compound, symmetry, case, functional, remark, result, observed
ordered V2Ge0.5Si0.5N, P-6m2, -, DFT (PBEsol), -, formation enthalpy -0.89 eV atom⁻¹, -
Mo2 Ta3 W3, Immm, -, EAM (force field), -, bulk modulus B 251 GPa, -
SnSi9, Cm, "In substituting for Si (site 4 of 5), 1 in 45", GFN1-xTB (tight binding), -, calculated gap between the highest occupied and lowest unoccupied levels 0.000 eV, -
Sr2Pt4GaAl3, C222, "K substituting for Sr, 1 in 6", r2SCAN meta-GGA, -, electronic DOS in a window of about ±0.4 eV centered on the Fermi energy 0.417 states/eV per atom, -
Co1 Mn1 Ni6, C2/m, "neutral Co vacancy, supercell of 32 atoms", r2SCAN meta-GGA, -, mean outward relaxation of the nearest neighbours around the defect -0.025 Å; maximum host-atom displacement 0.042 Å, -
Mg1 Se3 Y2, -, "(001)-oriented slab, around 9 Å in thickness, indices relative to the ordered structure's axes, outermost Y exchanged for Dy", r2SCAN meta-GGA, -, work function φ 1.97 eV, -
Ag5 Au1, Pm, -, DFT (PBEsol), -, electronic DOS in a window of about ±0.4 eV centered on the Fermi energy 0.295 states/eV per atom, -
Mo1 N1, P31c, -, HSE03, doubtful: the cell isn't fully relaxed, electronic DOS in a window of about ±0.4 eV centered on the Fermi energy 0.292 states/eV per atom, -
C3 Ga1 Ta4, P6_3/mmc, "Si on the Ga site, doped with 25% silicon", r2SCAN+D3(BJ), -, electronic DOS in a window of about ±0.4 eV centered on the Fermi energy 0.309 states/eV per atom, -
Br2 Sr2 Te1, R-3m, "freestanding sheet, 2-layer", r2SCAN+D3(BJ), -, cleaving energy 0.17 J/m^2, -
Sr4Pd2LiCuAs4, Imm2, -, r2SCAN meta-GGA, -, average distance between Li and its 3 nearest neighbours 2.514 Å, -
Au1 K1 Rb1 Sb1, P2_1/m, "neutral Rb vacancy, supercell of 32 atoms", r2SCAN meta-GGA, -, mean outward relaxation of the nearest neighbours around the defect -0.061 Å; maximum host-atom displacement 0.603 Å, -
CaZr5N6, C2/m, "(010) surface, 9.7 Å film", DFT-LDA, doubtful: it includes the strain energy of another functional's geometry, specific surface energy 3.56 J/m^2, -
ordered Zr0.5Ti0.5PdCuAl, P-4m2, -, DFT (PBEsol), -, volume 14.8 Å3/atom, -
(10-10) Au2 Cu1 Ni3 Sn6 surface, P-31m, 6.1 Å slab, DFT (PBEsol), -, work function φ 4.40 eV, -
1T-TiS2, -, "Fe on the Ti site, 1 out of 9", HSE06 hybrid DFT, "doubtful: the moment doesn't fit the electron count, so bands are partly filled on this k-mesh", calculated largest E_g near the Fermi energy 0.591 eV; calculated gap between the highest occupied and lowest unoccupied levels 0.000 eV; net magnetic moment of the simulation cell (spin only) 0.999 μ_B; largest atomic spin magnetic moment 1.405 μ_B, "TiS2 (P-3m1): band gap 0.3 eV (give or take 0.1, an indirect gap, at an unstated temperature, by angle-resolved photoemission, on a nearly stoichiometric sample)"
(11-20) Ba1 In1 Rh2 surface, R-3m, 6.9 Å slab, HSE06 hybrid DFT, -, electronic DOS in a window of about ±0.2 eV centered on the Fermi energy 0.418 states/eV per atom, -
Al4 Ba1 Mg8, I4/mmm, "neutral interstitial Ba, supercell of 52 atoms", r2SCAN meta-GGA, -, maximum host-atom displacement 3.448 Å, -
ordered WS1.75Te0.25, Pm, "Se on the S site (site 7 of 7), 1 out of 28", r2SCAN+D3(BJ), -, unit-cell edge length a 5.547 Å; lattice constant b 3.214 Å; lattice parameter c 12.83 Å; ⟨d⟩ from the doped site to its 3 NNs 2.529 Å; change in average atomic volume 0.545 %, -
N4 Nb2 Ta1 Ti1, P4mm, -, PET-OMat-S (machine-learned potential), -, single-crystal elastic constant C44 71.06 GPa; Poisson's ratio (Hill) 0.318; aggregate compressional wave velocity V_P 7.040 km s⁻¹; transverse wave speed c_T in a polycrystalline solid 3.636 km s⁻¹; Θ_D (elastic) 550.5 K, -
Co2 Ge2 Y1, I4/mmm, -, PET-OMat-S (machine-learned potential), -, volume 15.9 Å3/atom, -
Hf2FeIn, P4/mmm, -, HISS, -, electronic DOS in a window of about ±0.2 eV centered on the Fermi energy 0.460 states/eV per atom, -
(11-20) Al1 N2 Ru1 Ti4 surface, P-6m2, 7.3 Å slab, r2SCAN+SOC, -, electronic DOS in a window of about ±0.2 eV centered on the Fermi energy 0.656 states/eV per atom, -
(1 1 0) ordered Ta0.5Nb0.5W0.5Mo0.5 surface, P4mm, 9.0 Å slab, HSE06 hybrid DFT, -, electronic DOS in a window of about ±0.2 eV centered on the Fermi energy 0.700 states/eV per atom, -
K2TlInO4, P2/m, -, HSE06 hybrid DFT, -, calculated largest E_g near the Fermi energy 2.552 eV; calculated gap between the highest occupied and lowest unoccupied levels 2.552 eV, -
Ge2 Rh1 Ru1 Sr2, P-4m2, "neutral Sr vacancy, supercell of 24 atoms", MS-PBEl, -, electronic DOS in a window of about ±0.4 eV centered on the Fermi energy 0.432 states/eV per atom, -
ScAgZn2, F-43m, -, PET-OMat-S (machine-learned potential), -, formation enthalpy -0.27 eV atom⁻¹, -
ordered AgHg2In0.5Ga0.5Se4, Pm, -, r2SCAN meta-GGA, -, volume 28.0 Å3/atom, -
Bi2 Pb1 S4, R-3m, -, vdW-DF-cx, -, hole effective mass m_h* harmonically averaged over directions 0.747 m_0, -
ordered In0.4Ga0.6P, I-4m2, -, vdW-DF3-opt2, -, calculated smallest direct gap 0.897 eV, "In0.4Ga0.6P (alloy, F-43m): band gap 1.85 eV (approximate, 30-35 nm film made by In ion implantation into GaP(111) and annealing)"
(1 1 0) ordered Mg0.5Zn0.5Sc surface, Fm-3m, 4.8 Å slab, DFT (PBEsol), -, electronic DOS in a window of about ±0.2 eV centered on the Fermi energy 1.262 states/eV per atom, -
Ge1 Ni3 Rh4, I4/mmm, -, PET-OMat-S (machine-learned potential), -, formation enthalpy -0.10 eV atom⁻¹, -